DFT results

Calculations on V5ZrCN5 (space group P3m1, No. 156) (+2% equibiaxial strain in (0001)) with PET-OMat-S (machine-learned potential) yield an atomic volume of 9.5 Å^3/atom. Calculations on GePb5C5Sn (space group Cm, No. 8) (+3% equibiaxial strain in (001)) with PBE+D3 yield an atomic volume of 21.7 Å^3/atom. With TASK, we obtain for Ge3SiO8 (space group Cmmm, No. 65) (+1% equibiaxial strain in (001)) an electron band mass of 0.34 m_e. Calculations on Mg2CuZnO4 (space group P4mm) (on the lattice of Mg2CdZnO4) with DFT-PBE yield an average nearest-neighbor distance ⟨dNN⟩ of 2.207 Å and a mean Cu-site bond distance (CN = 6) of 2.224 Å. Calculations on bismuth tantalate (BiTaO4) (space group I4_1/a, No. 88) with DFT-PBE yield an atomic volume of 13.8 Å^3/atom. In experiments on BiTaO4 (Pnna), the volume is 13.72 Å³/atom (diffraction). With DFT-r2SCAN, we obtain for CuPb2TeO6 (space group I4/m, No. 87) ((001) plane strained biaxially by +2%, remaining dimensions unchanged) a net spin moment of 0.10 μ_B/atom. Calculations on an ultrathin sheet of indium monosulfide (InS) (uniaxial strain of +1.5% in the sheet plane, transverse to the shortest primitive vector, no Poisson relaxation) with PBE+SOC yield a CBM depth below vacuum of 4.20 eV. Calculations on AlW4Nb2Ta (space group P4/mmm, No. 123) (+1.2% equibiaxial strain in (110)) with DFT-PBE yield a density of states within about 0.2 eV of the Fermi energy of 0.899 states/eV per atom, a ΔE vs. the undeformed cell of 4.325 meV per atom and a direction-averaged in-plane stress σip (positive for tension) of 3.389 GPa.